Calculated properties

According to r²SCAN, at 300 K with vibrations, cubic niobium carbide has a vibrationally corrected r²SCAN volume at 300 K of 11.36 Å^3/atom. In the lab, NbC (Fm-3m) shows a volume of 11.16 Å³/atom (diffraction).